{"compound": "monoclinic Ti₃Ta₂N₆", "space_group": "C2/m, no. 12", "method": "PBEsol", "cell volume per atom [Å^3/atom]": 10}
{"compound": "rhombohedral Li₄YCuSn₂", "space_group": "R3m, no. 160", "method": "r²SCAN", "cell volume per atom [Å^3/atom]": 18}
{"compound": "monoclinic (C₄H₈O₂)(Cl₂)", "space_group": "C2/m, no. 12", "method": "r²SCAN", "cell volume per atom [Å^3/atom]": 11}
{"compound": "Eu2O2Br", "space_group": "C2/m", "method": "PBE", "cell volume per atom [Å^3/atom]": 21}
{"compound": "Gd(OH)2Cl", "space_group": "P21/m", "method": "r2SCAN+rVV10", "cell volume per atom [Å^3/atom]": 12, "measured": "volume = 12.16 Å³/atom (293 K, diffraction)"}
{"compound": "tetragonal YBe₂Si₂", "space_group": "I4/mmm, no. 139", "system": "ISPIN = 1", "method": "r²SCAN", "cell volume per atom [Å^3/atom]": 15}
{"compound": "elpasolite Cs₂NaLuCl₆", "method": "PBE", "cell volume per atom [Å^3/atom]": 32}
{"compound": "Cs2BeCrCl6", "space_group": "P-1", "method": "r2SCAN+rVV10", "cell volume per atom [Å^3/atom]": 28}
{"compound": "cubic perovskite CsMgH₃", "method": "r²SCAN", "cell volume per atom [Å^3/atom]": 15}
{"compound": "tetragonal LiAlSi₃O₈", "space_group": "P-4, no. 81", "method": "r²SCAN", "cell volume per atom [Å^3/atom]": 13}
{"compound": "rhombohedral RbLuMg₂Se₄", "space_group": "R-3m, no. 166", "method": "r2SCAN+rVV10", "cell volume per atom [Å^3/atom]": 28}
{"compound": "BiI3-type dysprosium iodide", "method": "rev-vdW-DF2", "cell volume per atom [Å^3/atom]": 42}
{"compound": "Sc2ZrSe4S", "space_group": "C2/m", "method": "r2SCAN+rVV10", "cell volume per atom [Å^3/atom]": 24}
{"compound": "hexagonal MoKrCl₃", "space_group": "P6₃/mmc, no. 194", "method": "HSE06", "cell volume per atom [Å^3/atom]": 41}
{"compound": "hexagonal U₂NiSi₃", "space_group": "P6/mmm, no. 191", "method": "r²SCAN", "cell volume per atom [Å^3/atom]": 19}
{"compound": "tetragonal LuIrIn₅", "space_group": "P4/mmm, no. 123", "method": "r²SCAN", "cell volume per atom [Å^3/atom]": 22}